DFT results

r2SCANh predicts that triclinic iron molybdenum sulfide FeMo3S4 [P-1, no. 2] has a r2SCANh band gap of 1.00 eV and a difference between the direct and fundamental band gaps (r2SCANh) of 0.08 eV.
r2SCAN+D4 gives TaOBr2 [C2/m] an E_f of -1.8 eV atom⁻¹.
perturbation theory (r2SCAN) gives tetragonal gallium telluride Ga2Te3 [I-42d, no. 122] (temperature: 600, bands: hse06, carriers: holes, doping: 19) an ε∞ (AMSET input) of 10.6.
r2SCAN meta-GGA gives trigonal strontium lutetium sulfide Sr2LuS3 [P-3m1, no. 164] a density of 5.11 g/cm³, an E_hull (compound itself excluded from the hull) of 36 meV/atom, an atomisation energy per atom of 5.09 eV atom⁻¹ and a DOS(EF) of 0.22 per eV per atom.
r2SCAN+rVV10 gives monoclinic As1 Na2 Pr1 S3 Se1 [P2_1, no. 4] (remark: 4f moments left out) a net magnetization of 0.0 μB/atom.
HSE06 hybrid DFT gives cubic As1 Sc3 Se3 [Pm-3m, no. 221] (temperature: 300) a κL along c at 300 K (HSE06, phonon BTE) of 6.99 W m-1 K-1.
HSE06 hybrid DFT gives monoclinic La1 N1 O4 Si1 Ti1 [Cc, no. 9] a calculated direct band gap of 3.28 eV and a calculated band gap including spin-orbit coupling of 3.24 eV.
r2SCAN+rVV10 gives hexagonal tungsten telluride WTe2 [P6_3/mmc, no. 194] (temperature: 300) a maximum directional lattice thermal conductivity at 300 K from the Boltzmann transport equation with r2SCAN of 26.17 W m-1 K-1, an isotopically pure average lattice thermal conductivity at 300 K (r2SCAN, BTE) of 18.75 W m-1 K-1, a four-phonon contribution to the total scattering rate of heat-carrying phonons at 300 K (BTE, r2SCAN) of 3.6 %, a thermal-conductivity-weighted median phonon mean free path at 300 K from r2SCAN BTE calculations of 121.2 nm, a lattice contribution to the thermal conductivity along a at 300 K (Boltzmann transport, r2SCAN functional) of 26.17 W m-1 K-1 and a r2SCAN lattice thermal conductivity κL in the b direction at 300 K from the phonon Boltzmann equation of 26.17 W m-1 K-1.
r2SCAN meta-GGA predicts that MgTi4GeN4 [P63/mmc] has a modulus of rigidity of 141 GPa and a modulus of elasticity in tension of 347 GPa.
HSE06 hybrid DFT predicts that cubic Ba2 O6 Sb1 Sc1 [Fm-3m, no. 225] has a calculated direct band gap of 5.40 eV. Experiment gives Ba2 O6 Sb1 Sc1 (Fm-3m) a band gap of 4.2 eV (powder, diffuse reflectance).
HSE06 hybrid DFT gives tetragonal Au1 Ge1 Te3 Tl1 [P4/mcc, no. 124] a calculated direct band gap of 0.81 eV.
HSE06 hybrid DFT predicts that hexagonal bismuth tantalum niobium sulfide Bi4Ta9Nb3S24 [P-62m, no. 189] has a calculated direct band gap of 0.67 eV, a density of 7.11 g/cm³ and an E_hull (compound itself excluded from the hull) of 4 meV/atom.
HSE06 hybrid DFT gives rhombohedral zinc gallium hafnium nitride ZnGa3HfN5 [R3m, no. 160] a calculated direct band gap of 3.30 eV.
HSE06 hybrid DFT predicts that trigonal ordered Mg3As1.5P0.5 [P-3m1, no. 164] has a calculated direct band gap of 1.79 eV.
r2SCAN+rVV10 gives beta-SbO2 [C2/c, no. 15] a net magnetization of 0.0 μB/atom.
Boltzmann equation in r2SCAN gives rhombohedral lutetium oxide Lu2O3 [R-3c, no. 167] (temperature: 300) an average κL at 300 K (BTE, r2SCAN) of 15.63 W m-1 K-1, a lowest directional κL at 300 K (r2SCAN) of 15.2 W m-1 K-1, an anisotropy factor κ_lat(max)/κ_lat(min) at T = 300 K from the BTE with the r2SCAN meta-GGA of 1.04, an average phonon broadening relative to mode frequency at 300 K from the BTE with the r2SCAN functional of 1.70 % and a wave-like tunneling fraction of the lattice thermal conductivity at 300 K from the Boltzmann transport equation with r2SCAN of 2.00 %. In the lab, Lu2O3 (Ia-3) shows a thermal conductivity of 12.6 W/(m K) (single crystal, undoped).